DFT-PBEsol predicts that tetragonal Ca₂SO [P4/mmm, No. 123] has a bulk modulus K of 76 GPa. HSEsol predicts that cubic TiSrO₃ [Pm-3m, No. 221] (5 GPa) has a theoretical lowest direct band-gap energy E_dir of 3.657 eV. Measurements on TiSrO3 (perovskite, Pm-3m) at ambient pressure find a smallest direct gap of 3.75 eV (ellipsometry). DFT-r2SCAN gives trigonal Zn₃CdSe₄ [P3m1, No. 156] (remark: without LO-TO splitting) an ω_max(Γ) of 236 cm^-1. MACE-MPA-0 (machine-learned potential) predicts that rhombohedral Ga₇Te₁₀ [R32, No. 155] (-2.4% strain applied along the [1-100] axis) has a V/N of 33.1 Å3/atom. As measured, unstrained Ga7Te10 (R32) has a volume of 31.10 Å³/atom (diffraction). PET-OMAD-S (machine-learned potential) predicts that hexagonal TiZrGe₂ [P-6m2, No. 187] has a bulk modulus K of 119 GPa. DFT-PBE gives trigonal SnMgAu₂La₂ [P3m1, No. 156] a lowest zone-center optical phonon frequency (negative if imaginary) of 39.06 cm^-1. MACE-MPA-0 (machine-learned potential) gives monoclinic Al₂InBN₄ [Cm, No. 8] a V/N of 10.6 Å3/atom. DFT-PBEsol gives cubic Mg [Fm-3m, No. 225] a bulk modulus K of 37 GPa. As measured, Mg (hcp, P63/mmc) has a bulk modulus of 36 GPa. DFT-r2SCAN gives HfZrTi2Si8 [Amm2] (+2% biaxial strain in the (001) plane, other dimensions held) a mean nearest-neighbour distance of 2.566 angstrom, a shortest Ti–neighbor distance in the first coordination shell of 2.660 angstrom and a maximum first-shell bond length around titanium of 2.815 angstrom. GW (G0W0@PBE) gives 1T-SnSe₂ [P-3m1, No. 164] (+0.75% strain applied along the [11-20] axis) a theoretical lowest direct band-gap energy E_dir of 1.226 eV. As measured, unstrained SnSe2 (CdI2 type, P-3m1) has a smallest direct gap of 1.97 eV (single crystal, 77 K, allowed direct transitions, optical absorption edge). DFT-PBEsol gives rhombohedral HfW₄CN₄ [R3m, No. 160] a density of states within about 0.2 eV of the Fermi energy of 0.532 states/eV per atom. DFT-PBE predicts that cubic Zr₂LaKO₆ [Fm-3m, No. 225] has a crystallographic density Dx of 5.251 g/cm³, a mean nearest-neighbour distance of 2.254 angstrom, a lattice parameter a of 8.327 angstrom and a Zr-site bond length averaged over the 6 nearest neighbours of 2.082 angstrom.